Computed values

## rock-salt NaCl [Fm-3m, No. 225], +0.8% biaxial strain in the (110) plane
G0W0+BSE results
binding energy of the lowest Q = 0 exciton: 0.855 eV
spectral position of the lowest-energy bright exciton: 7.176 eV
index of refraction at 589 nm (excitons included): 1.664
observed: unstrained NaCl (Fm-3m): exciton binding energy 0.8 eV (298 K, optical absorption), refractive index 1.52 (IR window material)

## Sr2MgCrO6 [I4/m]
PBEsol results
volumetric mass density: 5.079 g/cm³
average nearest-neighbor distance: 2.000 angstrom
unit-cell parameter a: 5.423 angstrom
cell parameter along the c axis: 7.727 angstrom
mean distance d_avg of the 6 nearest atoms from the Cr site: 1.823 angstrom

## Hf2ZrNbN4 [P3m1, No. 156]
r2SCAN results
formation energy: -1.71 eV atom⁻¹

## Hf2TiN2 [R-3m], +1.12% shear strain between [0001] and [1-100]
PET-OMAD-S (machine-learned potential) results
remark: without LO-TO splitting
highest-frequency Γ mode without LO–TO splitting: 570 cm⁻¹

## WTiS3Te [P3m1, No. 156]
r2SCAN+D3(BJ) results
remark: without LO-TO splitting
highest-frequency Γ mode without LO–TO splitting: 400 cm⁻¹

## ZrGeC2 [P3m1, No. 156]
RPA@r2SCAN results
formation energy: 0.18 eV atom⁻¹

## PbSi8C [R3m, No. 160]
rev-vdW-DF2 results
DOS near EF (about ±0.2 eV): 0.144 states/eV per atom

## BaAu2 [P6/mmm, No. 191]
r2SCAN results
remark: doubtful
DOS near EF (about ±0.2 eV): 0.344 states/eV per atom
Fermi velocity averaged over the Fermi surface: 6.108 10⁵ m/s

## hexagonal close-packed titanium
PBEsol results
ρλ figure of merit for c-axis transport: 9.872 10⁻¹⁶ Ω m²

## Ni2B (dinickel boride) [P6_3/mmc, No. 194]
HSE06 results
DOS near EF (about ±0.2 eV): 0.392 states/eV per atom

## FePt3B2 [Fmm2, No. 42]
optB88-vdW results
net spin moment: 0.44 μB/atom

## Zr2Ir3Cd2 [R-3m, No. 166]
r2SCAN+SOC results
DOS near EF (about ±0.2 eV): 0.459 states/eV per atom

## NaBaAgHfSe4 [I-4, No. 82]
HSE06 results
formation energy: -1.37 eV atom⁻¹

## Ga4N3As [P3m1, No. 156], +3% uniaxial strain along [1-100]
PET-MAD-S 1.6 (machine-learned potential) results
remark: without LO-TO splitting
highest-frequency Γ mode without LO–TO splitting: 659 cm⁻¹

## SrZn2Al2 [I4/mmm, No. 139]
WC results
lowest zone-center optical phonon frequency (negative if imaginary): 121.1 cm⁻¹

## AuSnAs [R3m, No. 160]
HSE06 results
calculated bandgap energy: 1.33 eV

## Pd3In [Pm-3m], +0.8% uniaxial strain along [110]
HSEsol results
DOS near EF (about ±0.2 eV): 0.504 states/eV per atom
Fermi velocity averaged over the Fermi surface: 5.195 10⁵ m/s
ΔE vs. the undeformed cell: 0.377 meV per atom
applied uniaxial stress (σ > 0 for tension): 0.666 GPa

## SrCaAuP [F-43m, No. 216]
MACE-MPA-0 (machine-learned potential) results
bulk modulus K: 41 GPa

## RuNi4 [R-3m, No. 166]
HSE06 results
remark: doubtful: the cell isn't fully relaxed
net spin moment: 0.97 μB/atom

## MoCoAl2 [P4/mmm]
SevenNet-l3i5 (machine-learned potential) results
remark: not the ground state; doubtful: it relaxed to a cell whose proportions differ from the given one's by over 8%
lowest zone-center optical phonon frequency (negative if imaginary): 76.18 cm⁻¹

## Ba2NH [P-3m1]
PBEsol results
volume: 22.1 Å^3/atom
observed: Ba2NH (R-3m): volume 23.97 Å³/atom (293 K, diffraction)

## Hf2ZrS4Te2 [P3m1, No. 156], at 1 GPa
HSE03 results
DOS near EF (about ±0.2 eV): 0.169 states/eV per atom

## Ba2Bi2O2Se3 [C2/m]
HLE16 results
remark: doubtful
me*: 0.51 m₀

## Ti3MgN2 [P6_3/mmc, No. 194]
r2SCAN results
intrinsic resistivity at 300 K: 47.4 micro-ohm cm

## ZrPtPd2 [P4/mmm]
PBEsol results
elastic stiffness coefficient c44: 114.4 GPa
Poisson's ratio (Voigt–Reuss–Hill average): 0.302
isotropic aggregate VP: 5.120 km/s
polycrystalline shear wave velocity: 2.725 km/s
elastic Debye temperature θD: 361.8 K

## antifluorite lithium telluride [Fm-3m, No. 225], -1.5% biaxial strain in the (001) plane
PBEsol results
calculated minimum direct band gap: 3.185 eV

## Sc3Ir3Rh3AlGa2 [Imm2, No. 44]
r2SCAN results
formation energy: -1.03 eV atom⁻¹

## CsRbCaBrI3 [Imm2, No. 44]
DD-RSH-CAM results
calculated minimum direct band gap: 6.469 eV

## La2YAlN [P4/mmm, No. 123]
r2SCAN results
volume: 25.0 Å^3/atom

## Al5NAs4 [Imm2, No. 44], on the lattice of Ga5NAs4
r2SCAN results
remark: without LO-TO splitting
highest-frequency Γ mode without LO–TO splitting: 652 cm⁻¹

## KInSe [Cmcm, No. 63]
LDA results
lowest zone-center optical phonon frequency (negative if imaginary): 48.22 cm⁻¹

## HgMg3Te2Se2 [Cmm2, No. 35]
LDA results
calculated bandgap energy: 0.92 eV